At the HSE06@PBE level, In2Ga2SSe3 (P3m1, No. 156) shows a calculated minimum vertical band gap of 1.266 eV.
According to DFT (PBE), RhCo2Ni (Pmm2, No. 25) (under uniaxial strain of +2.4% in the [010] direction) has an a-axis lattice constant of 2.580 Å, a b of 4.234 Å, a unit-cell parameter c of 4.400 Å, a mass density of 9.653 g/cm³, an average distance from each atom to its closest neighbor of 2.523 Å and a shortest bond length from Co to its first coordination sphere of 2.497 Å.
At the DFT (PBE) level, a sheet of HfSnSe2Te2 (remark: doubtful) shows a density of states within about 0.2 eV of the Fermi energy of 0.189 states/eV per atom.
At the PBE+D3(BJ) level, TiPBr (P3m1) shows a bulk modulus of 36 GPa.
According to PBE+D3(BJ), H2CdO2 (Cm) has a bulk modulus of 64 GPa. Experimentally, H2CdO2 (P-3m1) has a bulk modulus of 37.6 GPa (powder, 300 K, X-ray diffraction in a diamond anvil cell).
At the PET-OMat-S (machine-learned potential) level, TiTaNbCo9 (P4mm, No. 99) shows a formation energy of -0.22 eV/atom.
At the DFT (PBEsol) level, an isolated sheet of BiSbSeTe2 (uniaxially strained in-plane by +4.5%, normal to a shortest lattice vector, remaining dimensions unchanged) shows a directional harmonic mean hole mass ⟨1/mh*⟩⁻¹ of 0.412 mₑ, a strain energy of 11.55 meV/atom and a uniaxial stress (tension positive) of 2.730 N/m.
According to PET-OMat-S (machine-learned potential), RuTiS4 (Cmmm, No. 65) has a cell volume per atom of 18.7 Å^3/atom.
According to DFT (PBEsol), TaO4 (P4/mcc) has a density of states within about 0.4 eV of the Fermi energy of 0.220 states/eV per atom.
According to rev-vdW-DF2, B2NP (P-6m2, No. 187) has a formation energy of 0.13 eV/atom.
According to DFT (PBEsol), MnNiP (P-62m, No. 189) (+1.6% biaxial strain parallel to (10-10)) has a density of states within about 0.2 eV of the Fermi energy of 0.604 states/eV per atom, a spin polarization around the Fermi energy of -61.01 %, a maximum local spin moment of 2.331 μB, a strain energy of 5.306 meV/atom and a mean biaxial stress (tension positive) of 4.885 GPa.
At the DFT (PBE) level, CdS2 (Pa-3, No. 205) (using the ZnS2 cell parameters) shows a bulk modulus of 138 GPa.
At the DFT-LDA level, GeSc2TiO6 (R3) (+2% biaxial strain in the (0001) plane) shows a strain energy of 7.642 meV/atom and a mean biaxial stress (tension positive) of 5.599 GPa.
According to DFT (PBEsol), YSi3 (Pm-3m, No. 221) (at 10 GPa) has a calculated band gap of 0.00 eV.
According to LAK, Mo3ReS8 (Pmm2, No. 25) has a density of states within about 0.4 eV of the Fermi energy of 0.225 states/eV per atom.
At the SevenNet-l3i5 (machine-learned potential) level, Na2CuF4 (P2_1/c, No. 14) (under uniaxial strain of +3% in the [010] direction) shows a strain energy of 1.485 meV/atom and a σ_uniaxial (tensile > 0) of 1.257 GPa.
At the SevenNet-0+D3(BJ) (machine-learned potential) level, BiInGa2O6 (P-3m1, No. 164) shows a formation energy of -1.68 eV/atom.
At the GW (G0W0@PBE) level, Li2TaNbO6 (I4mm, No. 107) shows a calculated minimum vertical band gap of 3.580 eV.
At the PET-OMat-S (machine-learned potential) level, HfZr2VO8 (I-42m, No. 121) (remark: without LO-TO splitting) shows a maximum zone-center phonon frequency (no LO-TO splitting) of 709 cm^-1.
According to rev-vdW-DF2, AuI (P42/ncm) has a bulk modulus of 16 GPa. Experiment gives AuI (P42/ncm) a bulk modulus of 18.1 GPa (295 K, synchrotron powder XRD in a diamond-anvil cell to 3.3 GPa).
At the vdW-DF-cx level, HfTaTi2O8 (Pmmm, No. 47) (remark: doubtful: it includes the strain energy of another functional's geometry) shows a formation energy of -3.27 eV/atom.
According to SevenNet-l3i5 (machine-learned potential), In2PF (P4/nmm) has a G_VRH of 12.59 GPa, an E_Hill of 34.81 GPa, an elastic stiffness constant C11 of 71.99 GPa, an elastic stiffness constant C12 of 41.69 GPa, an elastic stiffness constant C13 of 29.59 GPa and an elastic stiffness constant C33 of 99.29 GPa.
According to PET-OMAD-S (machine-learned potential), Mo3InTe3 (P6_3/m, No. 176) has a lowest Γ-point phonon frequency excluding acoustic modes (imaginary reported as negative) of 36.32 cm^-1.
According to DFT (PBEsol), Zn4STe3 (Pmm2) has a cell volume per atom of 25.6 Å^3/atom.